ZrTiCoIn [P4mm, tetragonal]; PET-OMat-S (machine-learned potential); bulk modulus 114 GPa
HfW₂N [P4/nmm, tetragonal]; PET-OMAD-S (machine-learned potential); bulk modulus 274 GPa
CoInAl2 [Cmcm]; PBEsol; bulk modulus 105 GPa
Ba4Zn3Al [Pmm2]; PET-OMAD-S (machine-learned potential); bulk modulus 22 GPa
MnRu₂Zn [Fm-3m, cubic]; PBEsol (remark: not the ground state); bulk modulus 236 GPa
EuNi₂Ga [P6₃/mmc, hexagonal]; HSE06; bulk modulus 66 GPa
Ti₄VGe₃ [I4/mcm, tetragonal]; PET-OMAD-S (machine-learned potential); bulk modulus 141 GPa
Au₆PbBi [Pmm2, orthorhombic]; PBEsol; bulk modulus 102 GPa
AlGa3Te3Se [Cm]; MACE-MPA-0+D3(BJ) (machine-learned potential); bulk modulus 34 GPa
LaAlSe2 [Cm]; PET-OMat-S (machine-learned potential); bulk modulus 52 GPa
Ga4Sb3N [Pm-3m]; PET-OMat-S (machine-learned potential); bulk modulus 50 GPa
YAsS [Pnma]; r2SCAN; bulk modulus 87 GPa
CdO [Fm-3m]; r2SCAN; bulk modulus 150 GPa [experiment: bulk modulus = 147 GPa (powder, high-pressure X-ray diffraction)]
MgPb₃Sn₂S₆ [P3m1, trigonal]; r2SCAN; bulk modulus 61 GPa
Li2SiSe3 [Cc]; PET-OMat-S+D3(BJ) (machine-learned potential); bulk modulus 34 GPa
CrTiSiC₃ [P3m1, trigonal], same cell size and shape as WTiSiC₃; PET-OMat-S (machine-learned potential); bulk modulus 138 GPa